DFT results

crystal, symmetry, case, method, result, experiment
In5Sn6, C2/m, -, DFT-LDA, DOS within ~0.4 eV of EF 0.485 states/eV per atom, -
ordered Cd0.625Hg0.375Te, P-4, -, HSE, formation energy -0.5 eV per atom, -
La3Ni2N3P2, I4/mmm, -, PBEsol+DMFT, long-time d-shell moment in the paramagnet (maximum over sites) 0.019 Bohr magnetons; instantaneous d-shell moment (maximum over sites) 0.782 Bohr magnetons; quasiparticle mass enhancement 1/Z 1.026, -
BaZnP, C2/m, "(100) surface, 11.4 Å film", r2SCAN+SOC, specific surface energy 0.7 J/m², -
ordered Ta0.75Nb0.25Ru, P4/mmm, "platinum-on-ruthenium substitution (site 4 of 4), 6.25% Pt", r²SCAN, DOS within ~0.4 eV of EF 0.743 states/eV per atom, -
IrPt2PdSi4, Pm, -, PET-MAD-S 1.6 (machine-learned potential), compression modulus 170 GPa, -
Ru3AuAl4, Pmmm, "Co substituting for Ru (14-fold site), 1 in 12", HSE, DOS within ~0.4 eV of EF 0.141 states/eV per atom, -
dilithium peroxide (LiO), P42/mnm, "neutral oxygen vacancy, 32-atom cell", HSE, calculated largest Eg near the Fermi energy 5.247 eV; calculated energy of the lowest unoccupied state relative to the highest occupied state 5.247 eV, "undoped LiO (P63/mmc): optical gap 3.0 eV (powder, 295 K, UV/Vis diffuse reflectance)"
VGaO2, R-3m, "(11-20) surface, 4.1 Å film", HSE, calculated VBM–CBM gap 0.0 eV, -
La4Sc4Ge4CN, Cmmm, -, optB88-vdW, DOS within ~0.4 eV of EF 0.525 states/eV per atom, -
Ti3Bi, I4/mcm, "(101)-oriented surface, 11.8 Å film", DFT-LDA, work function Φ 3.8 eV, -
ZnCr2SnO6, R3, "neutral O vacancy (site 1 of 2), 40-atom cell, from the pure elements", r²SCAN, defect formation enthalpy ΔHf 4.3 eV, -